First-principles data

Experimentally, CrF2 (P21/c) has a refractive index of 1.525 (at 589 nm, greatest principal value). When CrF2 in P21/c, no. 14 is calculated with r2SCAN+U and HSE06, the high-frequency dielectric constant is 2.42, the ionic dielectric constant ε_ion is 2.86, the refraction index is 1.56, the birefringence Δn is 0.017, the sub-gap reflectivity R is 0.047 and the α_el is 3.01 Å³ per formula unit.

We ran r2SCAN and HSE06 on Gd2W2O9 in P-1, no. 2 and found that its high-frequency dielectric constant is 4.32, its ionic dielectric constant ε_ion is 16.9, its refraction index is 2.08, its birefringence Δn is 0.180, its sub-gap reflectivity R is 0.123 and its α_el is 20.5 Å³ per formula unit.

When Cu3NbTe2S2 in Cmm2, no. 35 is calculated with DFT (r2SCAN), the high-frequency dielectric constant is 7.67, the ionic dielectric constant ε_ion is 0.31, the refraction index is 2.77, the birefringence Δn is 0.216, the sub-gap reflectivity R is 0.220 and the α_el is 30.9 Å³ per formula unit.

When Al3RhS6 in R-3, no. 148 is calculated with DFT (r2SCAN), the high-frequency dielectric constant is 9.59, the ionic dielectric constant ε_ion is 6.05, the refraction index is 3.10, the birefringence Δn is 0.491, the sub-gap reflectivity R is 0.262 and the α_el is 31.0 Å³ per formula unit.

We ran r2SCAN+U and HSE06 on LiFeGe2O6 in C2/c, no. 15 (remark: has imaginary modes) and found that its high-frequency dielectric constant is 3.55, its refraction index is 1.88, its birefringence Δn is 0.070, its sub-gap reflectivity R is 0.094, its α_el is 12.5 Å³ per formula unit and its highest polar LO phonon frequency is 953 cm-1.

When FeCrO3 in R-3, no. 148 is calculated with hybrid DFT (HSE06), the high-frequency dielectric constant is 5.79, the refraction index is 2.41, the birefringence Δn is 0.056, the sub-gap reflectivity R is 0.170 and the α_el is 7.30 Å³ per formula unit.

When BaSb in P-6m2, no. 187 is calculated with hybrid DFT (HSE06), the high-frequency dielectric constant is 9.72, the refraction index is 3.12, the birefringence Δn is 1.536, the sub-gap reflectivity R is 0.265 and the α_el is 15.2 Å³ per formula unit.

As measured, In2O3 (Ia-3) has an electronic permittivity of 4.08 (single crystal). As measured, In2O3 (cubic, Tl2O3 type, Ia-3) has a refractive index of 2.08 (at 589.3 nm). When In2O3 in Pnma is calculated with hybrid DFT (HSE06), the high-frequency dielectric constant is 4.96, the refraction index is 2.23, the birefringence Δn is 0.030, the sub-gap reflectivity R is 0.145 and the α_el is 8.05 Å³ per formula unit.

When Tl2Te3 in C2/c, no. 15 is calculated with hybrid DFT (HSE06), the high-frequency dielectric constant is 16.6, the refraction index is 4.08, the birefringence Δn is 0.629, the sub-gap reflectivity R is 0.367 and the α_el is 33.4 Å³ per formula unit.

As measured, SnSe (Pnma) has an electronic permittivity of 16 (single crystal, along c, 295 K, far-infrared reflectance) and a refractive index of 3.8 (at 589 nm). We ran r2SCAN and r2SCAN+rVV10 on beta-SnSe in Cmcm (remark: has imaginary modes) and found that its high-frequency dielectric constant is 22.0, its refraction index is 4.69, its birefringence Δn is 1.521, its sub-gap reflectivity R is 0.420, its α_el is 11.0 Å³ per formula unit and its highest polar LO phonon frequency is 195 cm-1.

We ran hybrid DFT (HSE06) on BaGeF6 in R-3m, no. 166 and found that its high-frequency dielectric constant is 2.20, its refraction index is 1.48, its birefringence Δn is 0.024, its sub-gap reflectivity R is 0.038 and its α_el is 7.53 Å³ per formula unit.

When Mg3MnO2(BO3)2 in C2/m, no. 12 is calculated with hybrid DFT (HSE06), the high-frequency dielectric constant is 3.85, the refraction index is 1.96, the birefringence Δn is 0.290, the sub-gap reflectivity R is 0.106 and the α_el is 15.2 Å³ per formula unit.

We ran r2SCAN and r2SCAN+rVV10 on Ca6Se5S in C2/m, no. 12 and found that its high-frequency dielectric constant is 5.03, its ionic dielectric constant ε_ion is 5.78, its refraction index is 2.24, its birefringence Δn is 0.000, its sub-gap reflectivity R is 0.147 and its α_el is 41.5 Å³ per formula unit.

We ran PBEsol+U on SrCuO2 in Cmcm, no. 63 and found that its high-frequency dielectric constant is 6.48, its ionic dielectric constant ε_ion is 7.17, its refraction index is 2.55, its birefringence Δn is 1.342, its sub-gap reflectivity R is 0.190 and its α_el is 8.69 Å³ per formula unit.

We ran hybrid DFT (HSE06) on Na3Co(CO3)2Cl in Fd-3, no. 203 and found that its high-frequency dielectric constant is 2.45, its refraction index is 1.56, its birefringence Δn is 0.000, its sub-gap reflectivity R is 0.048 and its α_el is 13.3 Å³ per formula unit.

Experiment gives MoS2 (P63/mmc) an electronic permittivity of 6.25 (2H, along c, infrared reflectivity), a refractive index of 4.7 (hexagonal, at 589 nm, single value for anisotropic crystal) and a size of the birefringence of 1.34 (layered, uniaxial, at 1550 nm, optically negative, spectroscopic ellipsometry). When 2H-MoS2 in P63/mmc is calculated with hybrid DFT (HSE06), the high-frequency dielectric constant is 11.3, the refraction index is 3.36, the birefringence Δn is 1.452, the sub-gap reflectivity R is 0.293 and the α_el is 10.0 Å³ per formula unit.

When CrSnS3 in R-3, no. 148 is calculated with hybrid DFT (HSE06), the high-frequency dielectric constant is 8.48, the refraction index is 2.91, the birefringence Δn is 0.385, the sub-gap reflectivity R is 0.239 and the α_el is 17.8 Å³ per formula unit.

We ran r2SCAN and r2SCAN+rVV10 on C4H4Li2O6 in C2221, no. 20 and found that its high-frequency dielectric constant is 2.37, its ionic dielectric constant ε_ion is 1.48, its refraction index is 1.54, its birefringence Δn is 0.096, its sub-gap reflectivity R is 0.045 and its α_el is 11.1 Å³ per formula unit.

When Al4SbAs3 in P-43m, no. 215 is calculated with r2SCAN and r2SCAN+rVV10, the high-frequency dielectric constant is 8.80, the ionic dielectric constant ε_ion is 1.86, the refraction index is 2.97, the birefringence Δn is 0.000, the sub-gap reflectivity R is 0.246 and the α_el is 33.5 Å³ per formula unit.

When C8H10K4O13 in C2, no. 5 is calculated with r2SCAN and r2SCAN+rVV10, the high-frequency dielectric constant is 2.36, the refraction index is 1.54, the birefringence Δn is 0.043, the sub-gap reflectivity R is 0.045, the α_el is 28.0 Å³ per formula unit and the highest polar LO phonon frequency is 3485 cm-1.

We ran hybrid DFT (HSE06) on Ca2LaNbO6 in R3, no. 146 and found that its high-frequency dielectric constant is 3.89, its refraction index is 1.97, its birefringence Δn is 0.051, its sub-gap reflectivity R is 0.107 and its α_el is 16.8 Å³ per formula unit.

We ran hybrid DFT (HSE06) on RbC4N5 in P21/c and found that its high-frequency dielectric constant is 2.35, its refraction index is 1.53, its birefringence Δn is 0.237, its sub-gap reflectivity R is 0.044 and its α_el is 12.8 Å³ per formula unit.

We ran hybrid DFT (HSE06) on linnaeite (Co3S4) and found that its high-frequency dielectric constant is 11.5, its refraction index is 3.39, its birefringence Δn is 0.000, its sub-gap reflectivity R is 0.296 and its α_el is 19.6 Å³ per formula unit.

We ran DFT (r2SCAN) on Nd(ClO4)3 in P63/m, no. 176 and found that its high-frequency dielectric constant is 2.54, its ionic dielectric constant ε_ion is 3.75, its refraction index is 1.59, its birefringence Δn is 0.044, its sub-gap reflectivity R is 0.053 and its α_el is 17.9 Å³ per formula unit.